B₆N₅As (#8) was studied in PET-MAD-S 1.6 (machine-learned potential), where its volume equals 7.0 Å³/atom.

Within GW (G₀W₀@PBE), 4H-SnS₂ (+1.6% biaxial strain in the (0001) plane) is found to have a theoretical smallest direct gap of 2.190 eV. As measured, unstrained SnS2 (CdI2 type (C6), P-3m1) has a smallest direct gap of 2.88 eV (direct transition, optical absorption).

Within GFN1-xTB (tight binding), Ge2Si (I-4m2) (+1% biaxial strain in the (001) plane) is found to have a volume of 23.8 Å³/atom.

VNbO₄ (#65) was studied in PBE, where its volume equals 11.1 Å³/atom.

CaCd₂ (#74) was studied in PET-OMat-S (machine-learned potential), where its volume equals 26.9 Å³/atom.

Within PBE, alpha-quartz SiO₂ (-1.5% biaxial strain in the (11-20) plane) is found to have a theoretical band gap of 5.98 eV. In experiments on unstrained SiO2 (quartz, P3121), the band gap is 9.0 eV (approximate).

Within PBEsol, Mn₃SnC (#221) is found to have a lattice constant a of 3.842 Å, a density of 8.653 g/cm³, a mean distance to the nearest neighbour of 2.080 Å, a shortest distance from Mn to its first shell of neighbours of 1.921 Å and a longest distance from Mn to its first shell of neighbours of 1.921 Å. When it is measured, a = 3.989 Å (cubic antiperovskite, powder, 300 K, x-ray diffraction).

W2IrAg (Pmm2) (at 12 GPa) was studied in PBE, where its volume equals 15.0 Å³/atom.

Within r2SCAN, SnLa₂TiO₆ (#148) is found to have a theoretical smallest direct gap of 1.394 eV.

Within PBEsol, SrAl₂PbO₆ (#123) is found to have a lattice constant a of 3.781 Å, a lattice constant c of 7.505 Å, a density of 6.883 g/cm³, a mean distance to the nearest neighbour of 2.036 Å, a shortest distance from Pb to its first shell of neighbours of 2.621 Å and a longest distance from Pb to its first shell of neighbours of 2.674 Å.

Co₂RuPtCu₄ (#99) was studied in SevenNet-0 (machine-learned potential), where its shear modulus (Hill average) equals 39.57 GPa, its Young's modulus (Hill average) equals 110.1 GPa, its elastic constant C11 equals 264.3 GPa, its elastic constant C12 equals 121.4 GPa, its elastic constant C13 equals 144.8 GPa and its elastic constant C33 equals 182.7 GPa.

rock-salt TiC (Fm-3m) was studied in PBE, where its Poisson's ratio (Hill average) equals 0.211, its longitudinal speed of sound in a polycrystal equals 10.05 km/s, its transverse speed of sound in a polycrystal equals 6.079 km/s and its elastic Debye temperature equals 922.7 K. In the lab, it shows a Poisson's ratio of 0.19 (bulk value), a longitudinal speed of sound of 10.03 km/s (298 K), a transverse speed of sound of 6.1 km/s (ceramic, 96% dense, pulse-echo ultrasonic) and a Debye temperature of 860 K (calorimetric).

InGa₂As₂Sb (#44) was studied in PET-OMat-S (machine-learned potential), where its formation energy equals -0.21 eV/atom.

WSSe (#164) (-1% uniaxial strain along [11-20]) was studied in PBE+D3(BJ), where its mean transverse strain equals 0.163 %.

Within HSE06, ordered Sn₀.₂₅Ge₀.₇₅S (#12) (on the lattice of SnGe3Se4) is found to have a theoretical smallest direct gap of 0.396 eV. Measurements on Sn0.25Ge0.75S (Pnma) find a smallest direct gap of 1.43 eV (nanostructure, diffuse reflectance).

Within PBEsol, PbGe (#186) (on the lattice of SnGe) is found to have a density of states within about 0.2 eV of the Fermi level of 0.127 states/eV per atom.

Within MACE-MPA-0 (machine-learned potential), KAsO2 (R-3m) is found to have a formation energy of -1.17 eV/atom.

Within HSE06@PBE, rock-salt LiCl (Fm-3m) is found to have a theoretical band gap of 7.88 eV. As measured, it has a band gap of 9.4 eV.

ZnGa₆SiN₈ (#6) was studied in MACE-MPA-0+D3(BJ) (machine-learned potential) (remark: without LO-TO splitting), where its highest zone-center phonon equals 858 cm-1.

Within PBE, HfSnSi₂O₈ (#119) is found to have a density of 6.002 g/cm³, a mean distance to the nearest neighbour of 1.731 Å, a lattice constant a of 6.626 Å, a lattice constant c of 6.066 Å and a mean distance from the Sn site to its 8 nearest neighbours of 2.211 Å.

Within BLYP, Ti (#225) is found to have a bulk modulus of 108 GPa. Experimentally, Ti (phase not stated) has a bulk modulus of 109 GPa (120 K).

FeAl (Pm-3m) (-2% biaxial strain in the (001) plane) was studied in PBEsol, where its magnetic moment equals 0.36 μB/atom.

Within PET-OMat-S (machine-learned potential), Sb₂CoFeO₆ (#146) is found to have a bulk modulus of 78 GPa.

Within LDA, KLaTi₂O₆ (#123) is found to have a formation energy of -3.50 eV/atom.

Within PBEsol, LuRhCo (#74) (-1.5% biaxial strain in the (001) plane) is found to have a volume of 15.1 Å³/atom.

YCd₃ (#225) (at 1 GPa) was studied in PBEsol (remark: without LO-TO splitting), where its highest zone-center phonon equals 166 cm-1.

Within LDA, Na₂Zn₃Te₄ (#215) (+1% biaxial strain in the (111) plane) is found to have an electron effective mass of 0.09 m_e.

TiTaAl₂ (#47) was studied in PBEsol, where its formation energy equals -0.33 eV/atom.

Ge4S7Se (P3m1) (+1% biaxial strain in the (0001) plane) was studied in HSE06 (remark: doubtful: the step to a band edge, which was taken from another method's bands, may not hold here), where its theoretical band gap equals 0.61 eV.

zinc-blende ZnS (F-43m) was studied in GW (G₀W₀@PBE), where its theoretical smallest direct gap equals 3.318 eV. Experimentally, ZnS (F-43m) has a band gap of 3.6 eV (sphalerite, at Γ).

PX-phase PbTiO₃ (-1% uniaxial strain along [110]) was studied in PBE, where its theoretical band gap equals 2.36 eV.

Within PET-OMat-S+D3(BJ) (machine-learned potential), InBN₂ (#115) is found to have a shear modulus (Hill average) of 109.1 GPa, a Young's modulus (Hill average) of 278.4 GPa, an elastic constant C11 of 369.7 GPa, an elastic constant C12 of 75.28 GPa, an elastic constant C13 of 148.0 GPa and an elastic constant C33 of 403.5 GPa.